First-principles data

- Mo2WS6 [Cm]: r2SCAN+D3(BJ)-ATM calculated max. energy gap near EF 0.989 eV, calculated energy separation between the highest filled and lowest empty states 0.989 eV
- MnGeN2 [Pna21], Sb substituting for Ge, 1 in 8: DFT-PBEsol (remark: doubtful) calculated max. energy gap near EF 0.264 eV; vs experimental value: undoped MnGeN2 (Pna21): band gap 2.5 eV (powder, diffuse reflectance)
- RuSrTeO6 [P312], neutral O-site vacancy (VO), 27-atom cell: HSE12 calculated max. energy gap near EF 2.533 eV, calculated energy separation between the highest filled and lowest empty states 2.533 eV, total spin moment per cell 6 μB, max. atomic spin moment ms 1.317 μB
- SnHf2GeO8 [Pmmm], neutral Ge-on-Sn antisite (GeSn), 48-atom cell: DFT-HSE06 calculated max. energy gap near EF 3.331 eV, calculated energy separation between the highest filled and lowest empty states 3.331 eV
- Al5AsSb4 [I-4], Bi substituting for Sb, 1 in 16: DFT (LDA) calculated max. energy gap near EF 1.223 eV, calculated energy separation between the highest filled and lowest empty states 1.223 eV
- Lu2O2S [P-3m1]: PBE0 calculated max. energy gap near EF 4.891 eV, calculated energy separation between the highest filled and lowest empty states 4.891 eV; vs experimental value: optical gap 4.48 eV (at an unstated temperature, by diffuse reflectance, on a powder)
- NiTa2O6 (nickel tantalate) [P4_2/mnm]: DFT-HSE06 calculated max. energy gap near EF 4.292 eV, calculated energy separation between the highest filled and lowest empty states 4.292 eV, max. atomic spin moment ms 1.735 μB; vs experimental value: ordered moment 1.93 μB (for Ni, at 2 K, by neutron diffraction, on a powder)
- Al3Ga2N5 [Imm2], Si substituting for Ga (SiGa), 1 in 10: DFT (LDA) calculated max. energy gap near EF 3.205 eV, calculated energy separation between the highest filled and lowest empty states 0.000 eV; vs experimental value: Al0.6Ga0.4N (alloy, wurtzite, P63mc): band gap 4.72 eV (film, 295 K, optical transmission)
- PbLa2I2 [P-3m1], neutral Pb-on-La antisite (PbLa), 35-atom cell: rVV10 calculated max. energy gap near EF 0.265 eV, calculated energy separation between the highest filled and lowest empty states 0.000 eV
- CoPO4 (cobalt(III) phosphate) [Pnma]: DFT-HSE06 (remark: not the ground state) calculated max. energy gap near EF 2.743 eV, calculated energy separation between the highest filled and lowest empty states 2.743 eV, max. atomic spin moment ms 3.168 μB; vs experimental value: ordered moment 3.1 μB (for Co, neutron powder diffraction)
- Cd4SeTe3 [Pm], neutral Cd-on-Te antisite (CdTe) (site 4 of 6), 32-atom cell: DFT-r2SCAN calculated max. energy gap near EF 0.328 eV, calculated energy separation between the highest filled and lowest empty states 0.328 eV
- Ba4N2HBr [R-3m], neutral Ba-site vacancy (VBa) (3-fold site), 32-atom cell: DD-PBE0 calculated max. energy gap near EF 0.953 eV, calculated energy separation between the highest filled and lowest empty states 0.604 eV, total spin moment per cell 2 μB, max. atomic spin moment ms 0.632 μB
- CaGeO3 (calcium metagermanate) [R-3], neutral Ge-site vacancy (VGe), 40-atom cell: PBE0 calculated max. energy gap near EF 3.174 eV, calculated energy separation between the highest filled and lowest empty states 0.000 eV, total spin moment per cell 2.001 μB, max. atomic spin moment ms 0.631 μB
- AlIn3N4 [Pm], B substituting for Al (BAl) (site 1 of 2), 1 in 4: DSH calculated max. energy gap near EF 1.407 eV, calculated energy separation between the highest filled and lowest empty states 1.407 eV
- AlScLa2O6 [R3], neutral Al self-interstitial (Al_i), 30-atom cell: DFT-PBEsol calculated max. energy gap near EF 1.625 eV, calculated energy separation between the highest filled and lowest empty states 0.000 eV
- SiGe [Pmmn]: DFT-HSE06 calculated max. energy gap near EF 0.714 eV, calculated energy separation between the highest filled and lowest empty states 0.714 eV; vs experimental value: Si0.5Ge0.5 (alloy, amorphous): optical gap 1.43 eV (film, hydrogenated a-Si,Ge:H, about 50 at.% Ge, magnetron sputtered, Tauc plot)